Computed values

| Formula | Symmetry | Case | Theory | Result | measured |
|---|---|---|---|---|---|
| N | R-3c, rhombohedral | under +3.6% shear between [1-100] and [11-20] | evGW0@r2SCAN | calculated band gap 14.16 eV | N2 (Pa-3): optical gap = 8.5 eV (film, 6 K, VUV absorption) |
| Mg<sub>2</sub>Mn<sub>2</sub>S<sub>3</sub>Se | Cm, monoclinic | uniaxial [001] strain of +3%, laterally clamped | HSE06 | net moment 0.00 μB/atom | - |
| CdPbSeTe | P4/nmm, tetragonal | - | MS-B86bl | median energy of the optical transitions 2.264 eV | - |
| AuPbSb | F-43m | on the lattice of AuSnSb | r²SCAN | density of states within about 0.2 eV of the Fermi level 0.246 states/eV per atom; mean Fermi velocity 7.082 10⁵ m/s | - |